crystal; symmetry; system; measured; functional; remark; result
SrCa3O4; Pm-3m; +1% biaxial strain in the (001) plane; -; rigid-ion Morse (force field); -; mean atomic volume 14.7 A^3/atom
AlCa2NbO6; I4/m; -; -; DFT (r2SCAN); -; average electron effective mass 1.35 m₀
CoPdSi4; R-3m; -; -; DFT (LDA); -; ΔE_f -0.45 eV atom⁻¹
KO3Ta; R-3; -; -; MACE-MPA-0 (machine-learned potential); -; lowest optical phonon frequency at Γ (imaginary shown as negative) 92.23 cm⁻¹
Nb2O8Pb3; R-3m; -; -; MACE-MPA-0 (machine-learned potential); -; lowest optical phonon frequency at Γ (imaginary shown as negative) -57.35 cm⁻¹
Al7GaSb8; P3m1; -; -; DFT-PBEsol; -; bulk modulus B_0 54 GPa
β-Ga2O3; C2/m; -; band gap = 4.8 eV (β, 298 K); hybrid DFT (HSE06); -; calculated band-gap energy 4.11 eV
TeO2; C2; -1.5% biaxial strain in the (100) plane; "unstrained TeO2 (alpha, tetragonal paratellurite, P41212): electronic permittivity = 5.38 (single crystal, along c, 300 K, FT-IR reflectance); unstrained TeO2 (paratellurite, P41212): refractive index = 2.41 (single crystal)"; DFT-PBEsol; doubtful: it relaxed to a cell whose proportions differ from the given one's by over 8%; "lowest optical phonon frequency at Γ (imaginary shown as negative) 109.2 cm⁻¹; mean clamped-ion dielectric constant 5.431; directionally averaged long-wavelength refractive index 2.330"
AlPt; C2/m; -; -; PET-OMAD-S (machine-learned potential); -; mean atomic volume 14.5 A^3/atom
HgKLiTe; F-43m; -; -; hybrid DFT (HSE06); -; calculated minimum direct band gap 1.700 eV
Ag4SbSn; P4/mmm; -; -; PET-MAD-S 1.6 (machine-learned potential); -; ΔE_f 0.11 eV atom⁻¹
Mg7Se6Te; R3m; -; -; DFT (r2SCAN); -; average electron effective mass 0.22 m₀
Al3N2P; Imm2; +0.8% biaxial strain in the (001) plane; -; hybrid DFT (HSE06); -; calculated band-gap energy 0.56 eV
Hg5Pb3S6Se2; P3m1; -; -; DFT-PBEsol; without LO-TO splitting; highest-frequency Γ mode without LO–TO splitting 269 cm⁻¹
OPdRb2Se; Imm2; -; -; r2SCAN+D3(BJ)-ATM; doubtful: differences from other cells or methods may come from unequal k-meshes, smearings or other settings; mean clamped-ion dielectric constant 4.993
CoIrGe2; Pmn21; +1% uniaxial strain along [010]; -; DFT (LDA); -; density of states N(E) averaged over approximately E_F ± 0.2 eV 0.745 states/eV per atom
Hf2MgTi; P4/mmm; -; -; hybrid DFT (HSE06); without LO-TO splitting; highest-frequency Γ mode without LO–TO splitting 242 cm⁻¹
AlAs4In4P; Imm2; +3% uniaxial strain along [100]; -; DFT-PBEsol; -; lowest optical phonon frequency at Γ (imaginary shown as negative) 44.74 cm⁻¹
AgCuNiTa; I-4m2; on the lattice of TaRhNiCu; -; optB88-vdW; -; "density of states N(E) averaged over approximately E_F ± 0.2 eV 1.006 states/eV per atom; mean Fermi speed 1.943 10⁵ m/s; largest local spin magnetic moment μ_spin 0.000 μ_B"
HfMgO6Sc2; R-3; -; -; DFT (r2SCAN); -; "lowest optical phonon frequency at Γ (imaginary shown as negative) 133.9 cm⁻¹; average κ_L at room temperature 9.286 W m-1 K-1; basal-plane (⊥ c) lattice thermal conductivity at room temperature 11.23 W m-1 K-1; lattice thermal conductivity parallel to c (300 K) 5.389 W m-1 K-1; average lattice thermal conductivity of the isotopically pure crystal at room temperature 9.322 W m-1 K-1"
GaNaO4Si; I-4; -; -; DFT (LDA); -; calculated minimum direct band gap 4.590 eV
AgCdScY; P4mm; -; -; PET-MAD-S 1.6 (machine-learned potential); -; bulk modulus B_0 67 GPa
GaIn5P6; P31m; -; -; DFT (LDA); doubtful: it includes the strain energy of another functional's geometry; ΔE_f -0.23 eV atom⁻¹
BiHf4Ir4Sb3; P-43m; -; -; MACE-MPA-0 (machine-learned potential); -; ΔE_f -0.83 eV atom⁻¹